First-principles data

DyNbN2 in P63/mmc by PBEsol, Reuss's bound at 300 K => PBEsol Reuss bulk modulus K_R at room temperature 249 GPa
YCu2Si2 in I4/mmm by r²SCAN+rVV10 => atomic volume 15.4 Å³/atom
CsSn2Cl5 in Ima2 by r²SCAN+rVV10 => atomic volume 30.2 Å³/atom; vs lab value: CsSn2Cl5 (I4/mcm): volume = 30.91 Å³/atom (diffraction)
SnF2 in C2/m by a learned potential, on a structure that the potential relaxed and DFT didn't => MLIP-relaxed volume (no DFT relaxation) 17.67 Å³/atom, MLIP formation energy (MLIP-relaxed structure, no DFT relaxation) -2.328 eV atom⁻¹, energy relative to competing phases from a machine-learning potential, on a geometry optimized with the potential but not with DFT 39 meV/atom; vs lab value: SnF2 (P212121): volume = 18.11 Å³/atom (diffraction); SnF2 (monoclinic, C2/c): formation enthalpy = -649 kJ/mol
MgRuAl2 in P4/mmm by DFT (r2SCAN) => D_calc 4.85 g/cm³, energy relative to competing phases 152 meV/atom, cohesive energy (E_coh) 4.22 eV atom⁻¹, DOS at E_F 0.33 per eV per atom
CuAu-ordered Ga0.5Al0.5As in P-4m2 by G0W0 from r²SCAN => lowest direct QP gap from one-shot GW starting from r2SCAN 2.21 eV, smallest vertical gap minus band gap by single-shot GW on r2SCAN orbitals 0.08 eV
K3In2As3 in Cmce by the static χ⁽²⁾, static, by perturbation theory => largest static nonlinear optical coefficient d for parallel polarisations 0.00 pm/V, static Kurtz–Perry effective NLO coefficient d_KP 0.00 pm/V
CaY2H4O2 in I4/mmm by DFT (r2SCAN) => theoretical VBM–CBM gap 1.14 eV
CsScO2 in R-3m by DFT (r2SCAN) => magnetization M 0.00 μB per atom
HfOs in Pm-3m by DFT (r2SCAN) => ΔE_f -0.77 eV atom⁻¹; vs lab value: formation enthalpy = -93.4 kJ/mol, or -0.484 eV/atom
Li2Al2SiS6 in Fdd2 by DFT (r2SCAN) => atomic volume 21.3 Å³/atom
LaPt2Be2C in I4/mmm by DFT-PBEsol => D_calc 10.65 g/cm³, DOS at E_F 0.30 per eV per atom